Simulation summary

formula & symmetry & case & functional & result & experiment \\
\hline
(111) Hf$_{2}$Zn$_{3}$ surface & Cmcm & - & DFT-r2SCAN & surface energy 1.75 J/m2 & - \\
double perovskite La$_{2}$MgGeO$_{6}$ & - & - & r²SCAN+rVV10 & lattice thermal conductivity along a at 300 K by the Boltzmann equation in r2SCAN 3.04 W/(m K); lattice thermal conductivity along b at 300 K by the Boltzmann equation in r2SCAN 3.04 W/(m K); lattice thermal conductivity along c at 300 K by the Boltzmann equation in r2SCAN 4.10 W/(m K); free path beyond which half of the heat is carried at 300 K by the Boltzmann equation in r2SCAN 7.8 nm; mean lattice thermal conductivity with one isotope of each element at 300 K by the Boltzmann equation in r2SCAN 3.42 W/(m K); share of the heat-carrying phonons' scattering that is by four-phonon collisions at 300 K by the Boltzmann equation in r2SCAN 14.9 % & - \\
SrRuO4 & I41/a & - & DFT-HSE06 & calculated least direct gap 2.34 eV; calculated band gap with spin-orbit coupling 2.20 eV & - \\
(0001) CaBi$_{2}$Se$_{4}$ surface & R$\bar{3}$m & - & r²SCAN+rVV10 & ionization potential 6.31 eV & - \\
Hf$_{3}$N & P6$_{3}$22 & element: Hf & DFT-r2SCAN & mean screening shift of Hf 4f7/2 0.18 eV & - \\
TmMg$_{3}$Au$_{2}$ & P$\bar{6}$2m & - & DFT-r2SCAN & bulk modulus 73 GPa & - \\
ordered MgSe$_{0.5}$S$_{0.5}$ & P$\bar{4}$m2 & - & r²SCAN+rVV10 & lowest optical vibration at Γ 105 cm⁻¹; highest vibration at Γ, with the longitudinal shift 399 cm⁻¹; mean frequency of the polar vibrations 310 cm⁻¹ & - \\
(150) YCuSi$_{2}$ surface & Cmcm & - & DFT-r2SCAN & work function 4.08 eV & - \\
(0001) TiGeO$_{3}$ surface & R$\bar{3}$ & - & DFT-r2SCAN & surface energy 0.03 J/m2 & - \\
rock-salt MgS & Fm$\bar{3}$m & temperature: 300 & DFT-HSE06 & lattice thermal conductivity along c at 300 K by the Boltzmann equation in HSE06 15.70 W/(m K) & - \\
(100) lacunar spinel GaMo$_{4}$Se$_{8}$ surface & - & - & DFT-r2SCAN & surface energy 0.38 J/m2 & - \\
Ba$_{3}$Pt$_{4}$As$_{4}$ & Immm & - & DFT-r2SCAN & depth of absorption at 30.4 nm by TDDFT 22.9 nm; depth of absorption at 58.4 nm by TDDFT 7.2 nm; reflectance at 30.4 nm by TDDFT 0.67 %; reflectance at 58.4 nm by TDDFT 12.0 % & - \\
KZnAs & P$\bar{6}$m2 & - & DFT-r2SCAN & volume 26.4 Å³/atom & KZnAs (P63/mmc): volume 26.43 Å³/atom (diffraction) \\
Ta6O & C2/m & (13-1) surface & DFT-r2SCAN & surface energy 2.18 J/m2 & - \\
NaNb$_{3}$O$_{6}$ & Immm & - & r²SCAN+rVV10 & volume 11.8 Å³/atom & - \\
1T-TiTe$_{2}$ & - & - & optB86b-vdW & calculated band gap 0.00 eV & band gap 0 eV (metallic, no gap) \\
K$_{2}$LiInF$_{6}$ & Fm$\bar{3}$m & - & DFT-r2SCAN & volume 13.8 Å³/atom & - \\
SiTeS & Pbcm & temperature: 300 & r²SCAN+rVV10 & lattice thermal conductivity in its best direction at 300 K by the Boltzmann equation in r2SCAN 7.72 W/(m K); mean lattice thermal conductivity with one isotope of each element at 300 K by the Boltzmann equation in r2SCAN 3.07 W/(m K); share of the heat-carrying phonons' scattering that is by four-phonon collisions at 300 K by the Boltzmann equation in r2SCAN 23.0 %; free path beyond which half of the heat is carried at 300 K by the Boltzmann equation in r2SCAN 16.3 nm; lattice thermal conductivity along a at 300 K by the Boltzmann equation in r2SCAN 0.61 W/(m K); lattice thermal conductivity along b at 300 K by the Boltzmann equation in r2SCAN 0.65 W/(m K) & - \\
Y$_{4}$N$_{3}$ & R$\bar{3}$m & - & r²SCAN+rVV10, harmonic & lowest phonon among the waves that double the cell (negative if imaginary) by r2SCAN 27 cm⁻¹; highest phonon at Γ without the LO shift by r2SCAN 495 cm⁻¹; lowest optical phonon at Γ (negative if imaginary) by r2SCAN 79 cm⁻¹; mean phonon frequency by r2SCAN 276 cm⁻¹; zero-point energy by r2SCAN 51.3 meV per atom; ratio of the lowest phonon gap's upper edge to its lower (1 if there is no gap) by r2SCAN 1.07 & - \\
ordered Mg$_{0.75}$Hg$_{0.25}$Se & P$\bar{4}$3m & - & DD-RSH-CAM with spin-orbit coupling & calculated band gap 2.90 eV & - \\
LaY2Mg2 & Cmcm & - & DFT-r2SCAN & density 4.01 g/cm³; energy above competing phases 27 meV/atom; cohesive energy 3.20 eV/atom; states at Fermi level 1.07 per eV per atom & - \\
CrTi$_{2}$Te$_{4}$ & C2/m & - & DFT-r2SCAN & shear modulus 33 GPa; Young's modulus 82 GPa & - \\
LaAsP$_{4}$ & P2$_{1}$/m & - & AMSET without the carriers' screening of phonons (r²SCAN's bands fitted to HSE06's, with spin-orbit coupling) & Seebeck coefficient with 10¹⁹ electrons per cm³ at 900 K by AMSET -335 μV/K; rate at which polar phonons scatter electrons in the pure crystal at 900 K 75.9 per ps & - \\
Sc3ZnC & Imma & - & DFT-r2SCAN & density 3.94 g/cm³; energy above competing phases -18 meV/atom; cohesive energy 4.75 eV/atom; states at Fermi level 0.85 per eV per atom & - \\